First-principles data

Crystal; Symmetry; Case; Method; Mean atomic volume [Å³/atom]; observed
V40SiC16; P1, #1; non-spin-polarized; DFT (r2SCAN); 10.7; -
Hf3SbN; Cmcm; -; DFT (r2SCAN); 17.5; -
K3Ag3As2; R-3m, #166; -; r2SCAN+rVV10; 26.8; volume 27.64 Å³/atom (diffraction)
BiInSe3; R3m, #160; -; DFT (r2SCAN); 28.3; -
Tb2PdGe2; C2/m, #12; -; DFT (r2SCAN); 20.9; -
Cu2As; P4/nmm, #129; -; DFT (r2SCAN); 14.0; volume 14.21 Å³/atom (diffraction)
Sc32OsSb31; Im-3m; -; DFT-PBEsol; 22.7; -
Ca3NiPd; P21/m, #11; -; DFT (r2SCAN); 24.9; -
SrAg2Au; I4/mmm, #139; -; DFT-PBEsol; 21.0; -
PdGa7Rh8F48; P-1, #2; -; r2SCAN0; 11.6; -
Sr3Mg4Si4; Immm, #71; -; DFT (r2SCAN); 23.8; -
SrSc7Hf16N16; Fmmm, #69; -; DFT (r2SCAN); 14.4; -
Fe8Co2Ge; C2/m, #12; -; DFT (r2SCAN); 11.8; -
ZrVO4; P2/c; -; r2SCAN+U; 10.4; -
Sb2SiS4; R-3m, #166; -; HSE06+D3; 21.1; -
YbIn2; P63/mmc, #194; -; r2SCAN+rVV10; 25.6; -
PbZr2O2; I4/mmm, #139; -; DFT (r2SCAN); 16.3; -
SrTiV2O8; C2/m, #12; -; DFT (r2SCAN); 14.4; -
InGa2Te3; C2/m, #12; -; r2SCAN+rVV10; 32.2; -
Cu8Sn; I4/mmm, #139; -; r2SCAN+rVV10; 12.4; -
LiRh; Pm-3m, #221; -; DFT (r2SCAN); 12.0; -
WAlB; Cmcm, #63; -; DFT (r2SCAN); 11.5; -
C3P4; P-43m, #215; non-spin-polarized; DFT (r2SCAN); 10.6; -
YMoN2; P63/mmc, #194; -; DFT (r2SCAN); 11.8; -